CoIrPt4 (C2/m) | MACE-MPA-0 (machine-learned potential) | mean atomic volume 14.8 Å^3/atom
CaZnAsI (R-3m) | r²SCAN+D3(BJ) | mean atomic volume 27.1 Å^3/atom
yttrium fluorosulfide (YSF) (Pnma, no. 62) | PET-MAD-S 1.6 (machine-learned potential) | mean atomic volume 20.5 Å^3/atom [measured: YSF (P63/mmc): volume = 19.75 Å³/atom (diffraction)]
magnesium hexafluorozirconate (MgZrF6) (R-3, no. 148) | HSE06 | mean atomic volume 15.9 Å^3/atom
Ga2In2S3Se (R3m, no. 160) | BEEF-vdW | mean atomic volume 27.4 Å^3/atom
WTa5 (P-3m1, no. 164), at 4 GPa | LDA | mean atomic volume 16.4 Å^3/atom
Ir5W (Cmmm, no. 65) | OFR2 | mean atomic volume 14.4 Å^3/atom
SnCa3Se4 (P4/mmm, no. 123) | CHGNet 0.3.0 (machine-learned potential) | mean atomic volume 27.0 Å^3/atom
Zn3Cd2Se3Te2 (R3m, no. 160), +1% (11-20) biaxial strain | r2SCAN | mean atomic volume 27.8 Å^3/atom
platinum diantimonide (PtSb2) (Pnnm, no. 58) | HSE06 | mean atomic volume 23.4 Å^3/atom [measured: PtSb2 (Pa-3): volume = 22.28 Å³/atom (diffraction)]
half-Heusler CuMgSb | HSE12+SOC | mean atomic volume 19.9 Å^3/atom [measured: volume = 19.55 Å³/atom (diffraction)]
AgNa2K3Te3 (Amm2, no. 38) | r²SCAN+D4 | mean atomic volume 31.6 Å^3/atom
ThSiSe (I4/mmm, no. 139) | HSE12s | mean atomic volume 23.4 Å^3/atom
KCuH2 (C2/m) | PET-OMAD-S (machine-learned potential) | mean atomic volume 15.3 Å^3/atom
NiTaSi (F-43m, no. 216), -2% (001) biaxial strain | LDA | mean atomic volume 14.1 Å^3/atom
Al2AsSb (P3m1, no. 156) | PBEsol | mean atomic volume 26.0 Å^3/atom
Zr4TeSe3 (I4mm, no. 107) | HSE06+D3(BJ) | mean atomic volume 20.1 Å^3/atom
AuNbTiTa (P4mm, no. 99) | PBEsol | mean atomic volume 17.0 Å^3/atom
MgZrTa (Cmme) | PET-OMAD-S (machine-learned potential) | mean atomic volume 20.3 Å^3/atom
Sn4S5 (I4/m, no. 87), +1.2% (110) biaxial strain | HSE06 | mean atomic volume 24.8 Å^3/atom
Zr2Zn3In (Pmm2) | LDA | mean atomic volume 17.4 Å^3/atom
GaAl3P3Sb (Cm), at 1 GPa | LDA | mean atomic volume 21.6 Å^3/atom
NiZrF6 (R-3) | PBEsol | mean atomic volume 15.7 Å^3/atom
Zr3C2N (I4/mmm, no. 139) | PBEsol | mean atomic volume 12.4 Å^3/atom